First-principles data

compound	symmetry	case	functional	remark	result	expt.
SmMnSbO	P4/nmm, tetragonal	element: Mn	PBEsol+U+V (U and V by linear response)	4f moments left out	maximum local magnetic moment (PBEsol+U+V) 4.35 Bohr magnetons	-
PbBiO2Cl	I4mm	-	DFT-r2SCAN	-	density 8.19 g/cm^3; decomposition energy ΔE_d (compound minus competing phases) 12 meV/atom	PbBiO2Cl (perite, Cmcm): density = 8.16 g/cm³
Cs3SbO3	P213, cubic	-	DFT-r2SCAN	-	average volume per atom 27.9 Å^3/atom	volume = 27.24 Å³/atom (293 K, diffraction)
ZrSe2S	P21/m, monoclinic	carriers: electrons	derived from a calculation of masses (PBEsol's bands fitted to HSE06's, with spin-orbit coupling)	-	HSE06-calculated limited DOS effective mass of electrons 0.61 m_0	-
NaNbTe2 (sodium niobium telluride)	R3m, rhombohedral	-	DFT-HSE06	-	calculated smallest direct band-gap energy E_g,dir 1.19 eV	-
jeppeite (K2Ti6O13)	-	-	r2SCAN+rVV10	-	rigidity modulus 61 GPa; Young's modulus 158 GPa	Young's modulus = 274.4 GPa (single crystal, whiskers)
zircon-type ScAsO4	I41/amd	-	DFT-HSE06	-	total magnetic moment per atom 0.00 μB/atom	-
Rb4Bi2O5 (rubidium bismuth oxide)	P21/m, monoclinic	-	DFT-r2SCAN	-	ion-clamped dielectric constant (r²SCAN) 3.31	-
C2H	P-3m1, trigonal	-	DFT-r2SCAN	-	calculated bandgap energy 3.45 eV	-
Mg2V2O7 (magnesium vanadium oxide)	C2/m, monoclinic	-	DFT-r2SCAN	with a line 87% as strong at 805 cm⁻¹	wavenumber of the strongest IR band 645 cm^-1	-
SnPO3F	Cc, monoclinic	-	DFT-PBEsol	-	density 3.39 g/cm^3	-
Rb3TaO4 (rubidium tantalum oxide)	Pnma, orthorhombic	-	DFT-HSE06	-	calculated bandgap energy 5.24 eV	-